AgFe(SeO3)2 (Pna21): theory against experiment

### Volume
| source | value | notes |
|---|---|---|
| r2SCAN+U | 14.13 Å³/atom | calculated |
| experiment | 13.95 Å³/atom | diffraction |